Simulation summary

- rhombohedral AlGa2InSb4 (No. 160), under uniaxial strain of -1% in the [11-20] direction: MACE-MPA-0 (machine-learned potential) volume per atom 31.2 Å³ per atom
- tetragonal HfO2 (No. 137), -3% equibiaxial strain in (001): MACE-MPA-0 (machine-learned potential) volume per atom 10.7 Å³ per atom; vs experiment: unstrained HfO2 (P21/c): volume = 11.53 Å³/atom (diffraction)
- α-GaLiO2 (No. 166): PET-OMat-S (machine-learned potential) volume per atom 9.2 Å³ per atom; vs experiment: GaLiO2 (Pna21): volume = 10.75 Å³/atom (diffraction)
- orthorhombic BSi2N (No. 25): DFT-LDA volume per atom 10.6 Å³ per atom
- t-ZrO2, +2% equibiaxial strain in (110): rigid-ion Morse (force field) (remark: doubtful) volume per atom 11.4 Å³ per atom; vs experiment: unstrained ZrO2 (P42/nmc): volume = 11.16 Å³/atom (diffraction)
- monoclinic SnGeSi2O8 (No. 5), under uniaxial strain of -1.6% in the [100] direction: r2SCAN meta-GGA volume per atom 14.9 Å³ per atom
- cubic GeSiO4 (No. 216): SevenNet-0 (machine-learned potential) volume per atom 19.1 Å³ per atom
- HgZn2S3 (P63mc): Stillinger-Weber (force field) volume per atom 21.5 Å³ per atom
- rhombohedral SnHgNi6 (No. 166): SevenNet-l3i5 (machine-learned potential) volume per atom 13.0 Å³ per atom
- orthorhombic SnGeSi4 (No. 44): GFN1-xTB (tight binding) volume per atom 23.9 Å³ per atom
- orthorhombic AlGa3PAs3 (No. 38), under uniaxial strain of +0.8% in the [010] direction: DFT-LDA volume per atom 21.7 Å³ per atom
- orthorhombic NbSiO4 (No. 65): SevenNet-0 (machine-learned potential) volume per atom 9.9 Å³ per atom